Computed values

compound; space group; functional; ν_VRH; longitudinal wave speed cL in a polycrystal [km/s]; vt (polycrystal) [km/s]; θD from elastic constants [K]; experiment
B1 PbTe; -; PBE; 0.244; 3.002; 1.747; 176.0; Poisson's ratio 0.26, longitudinal speed of sound 2910 m/s (300 K, ultrasonic pulse-echo), transverse speed of sound 1610 m/s (300 K, ultrasonic pulse-echo), Debye temperature 128 K
perovskite MgKH₃; -; PBE; 0.154; 6.744; 4.314; 600.9; -
cubic InTa₃C; Pm3̄m; rev-vdW-DF2; 0.494; 3.881; 0.435; 58.47; -
W; -; PBEsol; 0.307; 5.181; 2.736; 363.9; Poisson's ratio 0.28 (bcc), longitudinal speed of sound 5.41 km/s (bulk (plate) velocity, drawn), transverse speed of sound 2870 m/s (bcc), Debye temperature 383 K (calorimetric, low-temperature limit)
L12 LaSn3; Pm-3m; PET-OMAD-S (machine-learned potential); 0.371; 3.228; 1.462; 164.4; Debye temperature 205 K (calorimetric, experimental value quoted from Bucher et al.)
rock-salt RbF; Fm-3m; PBEsol; 0.287; 3.537; 1.932; 228.7; Poisson's ratio 0.299 (rock salt, 295 K, Hill average of single-crystal constants, ultrasonic pulse), longitudinal speed of sound 3.416 km/s (rock salt, 295 K, Hill average of single-crystal constants, ultrasonic pulse), transverse speed of sound 1.828 km/s (rock salt, 295 K, Hill average of single-crystal constants, ultrasonic pulse), Debye temperature 228 K
rock-salt NaH; -; PBEsol; 0.170; 5.948; 3.751; 513.1; -
rock-salt BaS; -; LDA; 0.271; 4.401; 2.466; 260.1; -
elpasolite Cs2NaYF6; Fm-3m; PBEsol; 0.270; 3.750; 2.104; 265.0; -
rock-salt CaSe; Fm-3m; PBEsol; 0.228; 5.019; 2.980; 334.4; -
fluorite-type SrCl₂; -; PBEsol; 0.327; 4.272; 2.166; 239.2; Poisson's ratio 0.327 (fluorite, 298 K, Hill average of single-crystal constants, Brillouin scattering elastic constants), longitudinal speed of sound 4.3 km/s (195 K, orientational average), transverse speed of sound 2.116 km/s (fluorite), Debye temperature 236.7 K (fluorite, 298 K, from elastic constants, from Hill average velocities, Brillouin scattering elastic constants)
cubic TaKO₃; Pm3̄m; PBEsol; 0.239; 7.324; 4.290; 606.9; Poisson's ratio 0.27, Debye temperature 311 K (single crystal)